Computed values

- Fe₂Ga₃ (space group P-3m1): MACE-MPA-0 (machine-learned potential) stiffness matrix element C44 46.08 GPa, VRH Poisson's ratio 0.303, polycrystalline P-wave velocity 4.871 km s⁻¹, transverse sound velocity vt of the polycrystalline aggregate 2.589 km s⁻¹, ΘD (elastic) 352.1 K
- PS₃Se₄Y₈ (space group R-3m), neutral native Se interstitial, 32-atom supercell: DFT-HSE06 density of states within about 0.4 eV of the Fermi energy 0.299 states/eV per atom
- Al₂InN₃ (space group Imm2), neutral N-site vacancy (next to 2 Al), 54-atom supercell, elemental reference states: DFT (LDA) (remark: doubtful: it includes the strain energy of another functional's geometry) defect formation enthalpy ΔHf 3.69 eV
- gamma-indium monoselenide, 2D sheet, 1-layer: r²SCAN+D4 VBM depth below vacuum 6.23 eV
- FePt5Zn4 (space group P4/mmm): MACE-MPA-0 (machine-learned potential) (remark: without LO-TO splitting) highest-frequency Γ mode without LO–TO splitting 222 cm^-1
- Hf4SSe6Te (space group P3m1): optB88-vdW density of states within about 0.4 eV of the Fermi energy 0.202 states/eV per atom
- Ca₄Se₅Y (space group I4/mmm): DFT-PBEsol density of states within about 0.2 eV of the Fermi energy 0.165 states/eV per atom
- rock-salt potassium chloride (space group Fm-3m): PET-OMAD-S (machine-learned potential) isotropic shear modulus μ (Hill approximation) 9.80 GPa, modulus of elasticity (Hill average) 24.86 GPa, stiffness matrix element C11 41.25 GPa, stiffness matrix element C12 6.20 GPa, stiffness matrix element C44 6.51 GPa, VRH Poisson's ratio 0.268 [experiment: shear modulus = 9.59 GPa (rock salt, single crystal, 298 K, Hill average of single-crystal elastic constants, ultrasonic pulse), Young's modulus = 25 GPa (cubic, polycrystal, 293 K), C11 = 40.32 GPa (single crystal), C12 = 7.25 GPa (rocksalt), C44 = 6.3 GPa (NaCl type, single crystal, 298 K), Poisson's ratio = 0.27 (sylvite)]
- (100) AsAuSn surface (space group C2), film thickness 13.3 Å: optB88-vdW surface energy per unit area 0.53 J m-2
- Cs₂F₆KNi (space group Fm-3m), Ba replacing Cs, sublattice concentration 1/8: DFT-PBEsol (remark: doubtful) substitution energy E_sub -3.60 eV
- NiPd₉Sn₂ (space group P4/mmm): DFT-HSE06 (remark: not the ground state; doubtful) density of states within about 0.4 eV of the Fermi energy 0.652 states/eV per atom
- cuprous mercuric iodide (space group P-42m), Ga replacing Hg, sublattice concentration 1/4: DFT-HSE06 calculated largest energy gap near the Fermi level 0.995 eV, calculated HOMO-LUMO gap 0.190 eV, total spin moment per cell 0.996 μB, max. atomic spin moment ms 0.264 μB [experiment: Cu2HgI4 (I-42m): band gap = 1.96 eV (film, optical measurement)]
- (11-20) CsLaTe₂ surface (space group R-3m), film thickness 4.7 Å: DFT-PBEsol surface energy per unit area 0.36 J m-2
- (010) rubidium metavanadate surface (space group Pbcm), film thickness 22.6 Å: mBEEF (remark: doubtful: it includes the strain energy of another functional's geometry) surface energy per unit area 0.25 J m-2
- (11-20) C₃Nb₃Zr surface (space group R3m), film thickness 4.7 Å: DFT-HSE06 work function φ 3.36 eV
- GeSi6C (space group Pmm2): SCAN density of states within about 0.4 eV of the Fermi energy 0.056 states/eV per atom
- Mo₂Ta (space group I4/mmm), Mn replacing Mo, sublattice concentration 1/18: HSE12s density of states within about 0.4 eV of the Fermi energy 0.367 states/eV per atom
- GaGeMg₂ (space group P2₁/m): DFT-PBEsol (remark: without LO-TO splitting) highest-frequency Γ mode without LO–TO splitting 278 cm^-1
- CaGeIn (space group P6₃/mmc), neutral Ca-on-In antisite, 36-atom supercell, elemental reference states: PET-OMat-S (machine-learned potential) defect formation enthalpy ΔHf 0.43 eV
- Al₂Ni (space group I4/mmm), In replacing Al (10-fold site), sublattice concentration 1/20: r²SCAN+SOC substitution energy E_sub 0.67 eV
- Nb₅W₃ (space group P4/mmm): rev-vdW-DF2 density of states within about 0.2 eV of the Fermi energy 0.809 states/eV per atom
- Sr3Cd2P4 (space group C2/m), (010) surface, 6.4 Å film: r²SCAN+D3(BJ)-ATM (remark: doubtful: the cells may differ in a second way, such as a distortion that only some of them made, so their differences needn't come from the stated change) surface energy per unit area 1.01 J m-2
- Pd₆SSe (space group Amm2): SOGGA density of states within about 0.4 eV of the Fermi energy 0.582 states/eV per atom
- AgAl₇Ca₂ (space group P4mm), neutral Ca-on-Al antisite (site 1 of 5), 40-atom supercell, elemental reference states: SevenNet-l3i5 (machine-learned potential) defect formation enthalpy ΔHf 1.48 eV
- AgGaSTe (space group Cc): DFT-PBEsol (remark: without LO-TO splitting) highest-frequency Γ mode without LO–TO splitting 323 cm^-1
- AlGaZr₄ (space group P4/mcc), neutral Ga-site vacancy, 24-atom supercell: DFT-r2SCAN density of states within about 0.4 eV of the Fermi energy 1.018 states/eV per atom
- (010) La₂STe₂ surface (space group Cmc2₁), film thickness 8.8 Å: vdW-DF3-opt1 electron affinity χ 2.89 eV
- (110) Hf₄RuZn₃ surface (space group P4/mmm), film thickness 9.2 Å: DFT-r2SCAN nearest-neighbor distance averaged over all atoms 2.773 Å, z_max − z_min of the slab's atomic positions 7.177 Å, shortest interatomic distance d_min 2.630 Å
- Mg₆Pd₅Sn (space group C2/m), neutral N interstitial, 24-atom supercell, elemental reference states: DFT (LDA) (remark: doubtful: it includes the strain energy of another functional's geometry) defect formation enthalpy ΔHf -0.26 eV
- BeZnSn2As4 (space group I-4), (100) surface, 14.3 Å film: HISS+SOC VBM depth below vacuum 5.35 eV
- NbS₈Sn₃, 2D sheet: DFT-r2SCAN (remark: doubtful: the k-points may have missed a band edge, or a crossing of bands) electron affinity χ 5.77 eV
- Al₄Co₃Pt (space group R3): DFT (LDA) (remark: doubtful: it includes the strain energy of another functional's geometry) enthalpy of mixing ΔH_mix from the P213 end members PtAl and CoAl 23.38 meV atom⁻¹